Computed values

LaNaO12Sr2Ti4 [P-42m, no. 111] was studied in MACE-MPA-0 (machine-learned potential), where its mean atomic volume equals 12 Å³ per atom. Within revPBE+D3(BJ), the (1 1 0) face of AgSe [F-43m, no. 216] (film 10.5 angstroms in thickness) (remark: doubtful: it includes the strain energy of another functional's geometry) is found to have an E_surf of 0.6 J/m^2. A neutral H interstitial in Sc2PBr3 [P4/mmm] (24-atom cell, from the pure elements) was studied in MACE-MPA-0 (machine-learned potential), where its formation energy equals -0.7 eV. CdO [Fm-3m, no. 225] was studied in RPBE (remark: doubtful), where its DOS within ~0.4 eV of EF equals 0.049 states/eV per atom. Within LDA, the neutral oxygen self-interstitial (O_i) in OZr3 [P6_322, no. 182] (24-atom simulation cell, O-rich chemical potentials) (remark: doubtful: it includes the strain energy of another functional's geometry) is found to have a formation energy of -6.4 eV. Within LDA, a neutral tin vacancy (V_Sn) in ilmenite CdO3Sn (40 atoms/cell) is found to have a mean radial shift ⟨Δr⟩ of the defect's first neighbours (negative if inward) of 0.186 Å and a greatest distance moved by any host atom of 0.315 Å. O8SnTi2Zr [I-4, no. 82] was studied in mBJ, where its theoretical Eg equals 3.6 eV. rock-salt FNa was studied in PW91, where its theoretical minimum direct band gap equals 6.159 eV. Experimentally, it has a band gap of 11.5 eV. Within LDA, AlAs2Ga3P2 [Pm, no. 6] is found to have a formation energy from the elements of -0.4 eV atom⁻¹. Within GGA-PBE, the (10-10) face of C2NbTa [R-3m, no. 166] (film 3.7 angstroms in thickness) is found to have an E_surf of 2.7 J/m^2. The (11-20) face of MgPbSeTe [R3m, no. 160] (film 8.5 angstroms in thickness) was studied in HSE06@PBE, where its theoretical minimum direct band gap equals 2.305 eV. The (0 0 1) face of BNi [Cmcm, no. 63] (film 8.9 angstroms in thickness) was studied in GGA-PBE, where its vacuum work function equals 5.2 eV. Within GGA-PBEsol, Al12Mo [Im-3, no. 204] is found to have a DOS within ~0.4 eV of EF of 0.321 states/eV per atom. Within GGA-PBE, a neutral silicon-on-germanium antisite defect (Si_Ge) in As4GeSiZn2 [I-4, no. 82] (40-atom supercell, referenced to the pure elements) is found to have a formation energy of -0.1 eV. Within GGA-PBE, the (1 1 0) face of Hf2NiRu [P4/mmm, no. 123] (film 6.8 angstroms in thickness) is found to have a vacuum work function of 4.1 eV. The (1 0 0) face of CaH4Pb [Pmn2_1, no. 31] (film 9.0 angstroms in thickness) was studied in r²SCAN, where its valence band maximum below the vacuum level equals 3.4 eV. Within WC, the (0 0 1) face of CrB-type CaSi (film 11.7 angstroms in thickness) (remark: doubtful) is found to have a DOS within ~0.2 eV of EF of 0.235 states/eV per atom. CGe2Si5 [I-4, no. 82] was studied in PET-OMat-S (machine-learned potential), where its mean atomic volume equals 18 Å³ per atom. The (0001) surface of Li3Ga2 [R-3m] (13.8 Å film) was studied in GGA-PBE (remark: doubtful), where its DOS within ~0.2 eV of EF equals 0.374 states/eV per atom. Within r²SCAN, GaIn3Se8Tl4 [P-42m, no. 111] is found to have a density ρ of 6.821 g/cm3, a ⟨dNN⟩ of 2.761 Å, a lattice parameter a of 8.171 Å, a c of 6.795 Å, an average distance d_avg from In to the 4 nearest atoms of 2.619 Å and an average distance d_avg from Ga to the 4 nearest atoms of 2.456 Å. Within r²SCAN, a neutral Pb vacancy in Na2MgPb [P63/mmc] (32-atom cell) is found to have a mean radial shift ⟨Δr⟩ of the defect's first neighbours (negative if inward) of -0.015 Å and a greatest distance moved by any host atom of 0.058 Å. A neutral niobium vacancy (V_Nb) (site 3 of 4) in Hf3N8Nb5 [Pmm2, no. 25] (32-atom supercell, referenced to the pure elements) was studied in GGA-PBEsol, where its formation energy equals 2.1 eV. A sheet of 3R-CNb2S2 (2-layer stack) was studied in r²SCAN, where its DOS within ~0.2 eV of EF equals 0.310 states/eV per atom. Within LDA, the (11-20) surface of NiCu3 [R-3m] (7.4 Å film) is found to have a DOS within ~0.2 eV of EF of 0.679 states/eV per atom. Within PET-OMAD-S (machine-learned potential), GePtSiTi [Pmc2_1, no. 26] (remark: doubtful: it relaxed to a cell whose proportions differ from the given one's by over 8%) is found to have an arithmetic mean of the Voigt and Reuss shear moduli of 60.85 GPa, a VRH-averaged elastic modulus E of 160.5 GPa, a ν (Hill average) of 0.319, a polycrystalline P-wave velocity of 4.975 km s⁻¹, a shear sound speed (polycrystalline) of 2.566 km s⁻¹ and an elastic Debye temperature θD of 343.5 K. The (0 0 1) face of Ca2CuO3 [Immm, no. 71] (film 6.0 angstroms in thickness) was studied in LDA, where its E_surf equals 1.1 J/m^2. Within GGA-PBEsol, the (1 1 0) face of Cl2ILi3 [I4/mmm, no. 139] (film 5.5 angstroms in thickness) is found to have an E_surf of 0.1 J/m^2. Within HSE06@PBE, the (11-20) face of AlAs2Ga [P3m1, no. 156] (film 12.0 angstroms in thickness) is found to have a valence band maximum below the vacuum level of 5.6 eV. Within PBE+D3(BJ)+SOC, AlIn7S3Se3Te2 [P3m1, no. 156] is found to have a formation energy from the elements of -0.5 eV atom⁻¹. Mo2O9W [P-3m1, no. 164] was studied in GGA-PBEsol (remark: doubtful: the cell and its end members may not have kept one structure), where its energy of mixing ΔE_mix (reference states: WO3 and MoO3, both in space group Pm-3m) equals 1.652 meV atom⁻¹. Within PET-OMat-S+D3(BJ) (machine-learned potential), Cs4SnPb3Br12 [Im-3m] is found to have an elastic Debye temperature θD of 132.5 K. Within LDA, the (11-20) face of C4Si3Sn [P3m1, no. 156] (film 8.0 angstroms in thickness) is found to have a valence band maximum below the vacuum level of 5.1 eV.